Simulation summary

Crystal; Symmetry; System; experiment; Theory; Remark; Computed E_gap [eV]
zinc-blende mercuric telluride; -; +1.5% biaxial strain parallel to (110); unstrained HgTe (zincblende, F-43m): band gap = 0.0 eV (298 K, zero-gap, direct); PBEsol; -; 0.0
monoclinic YInBr6; C2; -; -; HSE06+D3; -; 3.9
rhombohedral K2PbSe2O8; R-3m; -; -; HSE06; -; 5.3
wurtzite BeSe; P63mc; -; BeSe (F-43m): band gap = 4.0 eV; WC; -; 3.1
CdInPS; R3m; -; -; TASK; -; 2.0
hexagonal ZrAuCu4; P6/mmm; -; -; r2SCAN+SOC; -; 0.0
cubic LaAlBr6; Fm-3m; -; -; evGW@r2SCAN; -; 5.8
Mg3Ir2RhIn3; P-62m; -; -; PBEsol; -; 0.0
rhombohedral CaMgSe2; R3m; -; -; GLLB-SC; -; 4.3
3R-cuprous aluminate; -; -; -; HSE06; -; 3.5
tetragonal ordered In0.5Al0.5BN2; I-4; -; -; GW (G0W0@PBE); -; 4.1
cubic Ca3SnSe4; Pm-3m; -; -; HSE06; -; 0.5
trigonal Sn3S2Se4; P3m1; -1% strain applied along the [0001] axis; -; HSE06+D3(BJ); -; 1.4
tetragonal Pt2Au; I4/mmm; lattice fixed to that of Pt2Pd; -; HISS; -; 0.0
zinc-blende gallium(III) nitride; -; [110], [001] shear strain component = +3.6%; unstrained GaN (zinc blende, F-43m): band gap = 3.28 eV (direct); HSE06; -; 2.9
tetragonal ordered Sn0.25Ge0.75; P-4m2; +1% biaxial strain parallel to (001); -; LDA; -; 0.0
orthorhombic cesium lead tribromide; -; -; -; r2SCANh+SOC; -; 3.3
Hf2SnS3Se3; P3m1; -; -; HISS; -; 1.2
orthorhombic calcium metagermanate perovskite; -; -0.5% strain applied along the [001] axis; -; HISS; -; 4.9
MgMnPt2; Pmmm; -; -; AM05; -; 0.0
tetragonal V4GaSi; P4/mmm; -; -; HSE06; -; 0.0
In2Al4P3Sb3; P3m1; -; -; HSE06; -; 1.1
tetragonal Sr2FeO2F2; I4/mmm; -1.2% strain applied along the [110] axis; -; HSE06; doubtful; 1.9
tetragonal Hf3CB2; I4/mmm; -; -; PBEsol; -; 0.0
triclinic BeInAlSe3S; P1; -; -; r2SCAN+rVV10; -; 2.2
Au3Cu5; Cmmm; at 12 GPa; -; BEEF-vdW; -; 0.0
orthorhombic GaAl2N3; Immm; -0.8% strain applied along the [010] axis; GaAl2N3 (alloy, P63mc): band gap = 4.87 eV (film, optical transmittance and reflectance); rMGGAC; -; 4.4
monoclinic CaLi2SiSTe3; Cm; -; -; mBEEF; doubtful: it relaxed to a cell whose proportions differ from the given one's by over 8%; 1.9
tetragonal BaO2; I4/mmm; -2% uniaxial strain along [100]; -; DD-r2SCANH; -; 5.1
orthorhombic cadmium sulphate (CdSO4); Cmcm; -; -; MS2; -; 3.5
monoclinic SrCa2In2As4; C2/m; -; -; r2SCAN; -; 0.7
Sc2InAlN4; P4mm; -; -; HSE06; -; 1.3